DFT results

Crystal, Space group, System, Theory, Result, experiment
TiTaAl2, Amm2, +2% (010) biaxial strain, GGA-PBEsol, unit cell dimension a 2.857 Å; b lattice parameter 5.548 Å; unit-cell edge length c 25.09 Å; D_calc 7.084 g/cm^3; avg. NN distance rNN 2.772 Å; minimum first-shell coordination distance d_min of Al 2.767 Å, -
wurtzite gallium phosphide, -, -, GGA-PBE, unit cell dimension a 3.882 Å; unit-cell edge length c 6.395 Å; D_calc 4.008 g/cm^3; avg. NN distance rNN 2.381 Å; minimum first-shell coordination distance d_min of P 2.381 Å; maximum first-shell bond length around phosphorus 2.392 Å, "GaP (F-43m): density 4.13 g/cm³ (theoretical density); GaP (P63mc): a = 3.839, c = 6.34 Å (nanostructure, powder X-ray diffraction)"
PbSnSb2, R3m, -, PBE+D3(BJ), unit cell dimension a 4.437 Å; unit-cell edge length c 28.19 Å; D_calc 5.902 g/cm^3; avg. NN distance rNN 2.863 Å, -
Sb4Bi3Br3, C2/m, under 2 GPa pressure, GGA-PBE, unit cell dimension a 22.77 Å; b lattice parameter 3.975 Å; unit-cell edge length c 7.075 Å; D_calc 7.113 g/cm^3; avg. NN distance rNN 3.028 Å; minimum first-shell coordination distance d_min of Bi 3.002 Å, -